Computed values

With MACE-MPA-0 (machine-learned potential), we obtain for monoclinic Pt<sub>2</sub>PdNiSi<sub>4</sub> in Pm, no. 6 (+2% biaxial strain in the (100) plane) a mean atomic volume of 15 Å^3/atom. Calculations on rhombohedral ScAlO<sub>3</sub> in R-3c, no. 167 with PW91 yield an enthalpy of formation of -3.3 eV atom⁻¹. With PBE+U, we obtain for rhombohedral Eu<sub>2</sub>Fe<sub>17</sub>C<sub>3</sub> in R-3m, no. 166 an enthalpy of formation of 0.1 eV atom⁻¹. Calculations on tetragonal La<sub>3</sub>TiAl<sub>2</sub>O<sub>9</sub> in P4/mmm, no. 123 (+2% biaxial strain in the (001) plane) with DFT-PBEsol yield an a of 3.907 Å, a lattice constant c of 11.31 Å, a density of 6.373 g/cm3, a mean nearest-neighbour distance of 2.063 Å, a d<sub>min</sub>(Al–first shell) of 1.838 Å and a longest Al–neighbour distance in the first coordination sphere of 1.953 Å. With PET-OMAD-S (machine-learned potential), we obtain for cubic ordered GaSb<sub>0.25</sub>P<sub>0.75</sub> in P-43m, no. 215 (on the lattice of Al4SbP3) a G<sub>Hill</sub> of 40.10 GPa, a Young's modulus (Voigt–Reuss–Hill average) of 99.58 GPa, an elastic stiffness constant C<sub>11</sub> of 101.6 GPa, an elastic stiffness constant C<sub>12</sub> of 45.59 GPa, an elastic stiffness constant C<sub>44</sub> of 51.01 GPa and a Poisson's ratio (Voigt–Reuss–Hill average) of 0.242. With DFT (LDA), we obtain for orthorhombic AlB<sub>3</sub>As<sub>4</sub> in Imm2, no. 44 a mean atomic volume of 19 Å^3/atom. Calculations on theta-Al<sub>2</sub>O<sub>3</sub> (-1.6% uniaxial strain along [010]) with rigid-ion Morse (force field) yield a mean atomic volume of 9 Å^3/atom. Measurements on unstrained Al2O3 (C2/m) find a volume of 9.37 Å³/atom (diffraction). With DFT-r2SCAN, we obtain for In6PAs5 in P3m1 (+2.4% biaxial strain in the (0001) plane, other dimensions held) a mean nearest-neighbour distance of 2.654 Å, a d<sub>min</sub>(P–first shell) of 2.585 Å and a longest P–neighbour distance in the first coordination sphere of 2.655 Å. Calculations on rhombohedral ordered Hf<sub>0.5</sub>Ti<sub>0.5</sub>Ge in R-3m, no. 166 with PET-OMAD-S (machine-learned potential) (remark: without LO-TO splitting) yield a top zone-centre optical mode of 285 cm-1. Calculations on triclinic AgSnF<sub>6</sub> in P-1, no. 2 with DFT (LDA) (remark: doubtful) yield a mean atomic volume of 13 Å^3/atom. Measurements on it find a volume of 14.73 Å³/atom (diffraction). Calculations on cubic K<sub>2</sub>SnBr<sub>6</sub> in Fm-3m, no. 225 (+0.75% biaxial strain in the (001) plane) with DFT-PBEsol yield a density of 3.835 g/cm3, a mean nearest-neighbour distance of 2.857 Å, a d<sub>min</sub>(Sn–first shell) of 2.607 Å, a longest Sn–neighbour distance in the first coordination sphere of 2.614 Å and a (001) out-of-plane strain of -0.831 %. Experimentally, unstrained K2SnBr6 (phase not stated) has a density of 3.783 g/cm³. Calculations on rhombohedral GeC in R-3m, no. 166 (on the lattice of SiC) with PET-OMat-S (machine-learned potential) yield a min. optical phonon freq. at Γ (imag. as negative) of 124.3 cm-1. With DFT-PBEsol, we obtain for hexagonal Ce in P6<sub>3</sub>/mmc, no. 194 (remark: doubtful) a density of 9.743 g/cm3, a mean nearest-neighbour distance of 3.121 Å, an a of 3.121 Å and a min. NN distance for Ce of 3.121 Å. Measurements on Ce (gamma, Fm-3m) find a density of 6.77 g/cm³ (293 K). With DFT-r2SCAN, we obtain for a nanosheet of TiPtS<sub>3</sub>Se (remark: doubtful: it includes the strain energy of another functional's geometry) an enthalpy of formation of -0.9 eV atom⁻¹. With DFT-PBEsol, we obtain for KMgBi in P4/nmm a mean atomic volume of 33 Å^3/atom. Calculations on Sr2AlNbO6 in P4/mmm with SevenNet-l3i5 (machine-learned potential) (remark: without LO-TO splitting) yield a top zone-centre optical mode of 733 cm-1. Calculations on normal spinel Mg<sub>2</sub>SnO<sub>4</sub> (at 2.5 GPa) with DFT-PBEsol yield an a of 8.535 Å, a density of 4.943 g/cm3, a mean nearest-neighbour distance of 1.997 Å, a d<sub>min</sub>(O–first shell) of 1.969 Å, a longest O–neighbour distance in the first coordination sphere of 2.066 Å and a relative volume variation of -1.582 %. In the lab, Mg2SnO4 (Fd-3m) at ambient pressure shows a density of 4.74 g/cm³. In the lab, Mg2SnO4 (H1_1 (spinel type), Fd-3m) at ambient pressure shows a = 8.6 Å (diffraction). With DFT-PBEsol, we obtain for a nanosheet of Sb<sub>2</sub>STe<sub>2</sub> (+1.5% biaxial strain in its plane) (remark: without LO-TO splitting) a top zone-centre optical mode of 219 cm-1. With MACE-MPA-0 (machine-learned potential), we obtain for TiNbO4 in I-4m2 an enthalpy of formation of -2.9 eV atom⁻¹. Calculations on B2 RhAl in Pm-3m, no. 221 with DFT-r2SCAN yield a mean atomic volume of 13 Å^3/atom. With GFN1-xTB (tight binding), we obtain for orthorhombic CSi<sub>7</sub> in Amm2, no. 38 a mean atomic volume of 19 Å^3/atom. Calculations on orthorhombic Fe<sub>2</sub>Co<sub>3</sub>PdNi<sub>2</sub> in Pmm2, no. 25 (+2.4% shear strain between [001] and [010]) with DFT-PBE yield a total magnetic moment per atom of 1.5 Bohr magnetons per atom. With DFT (LDA), we obtain for cubic RbAgF<sub>3</sub> in Pm-3m, no. 221 (+1% uniaxial strain along [111], other dimensions held) (remark: without LO-TO splitting) a top zone-centre optical mode of 467 cm-1. As measured, unstrained RbAgF3 (tetragonal distorted perovskite, I4/mcm) has a highest zone-centre phonon of 477 cm⁻¹ (powder, 300 K, Raman). With r2SCAN+D3(BJ), we obtain for trigonal Sn<sub>3</sub>S<sub>5</sub>Se in P3m1, no. 156 (-0.75% biaxial strain in the (0001) plane) a hole eff. mass (directional harmonic avg.) of 0.554 m_0.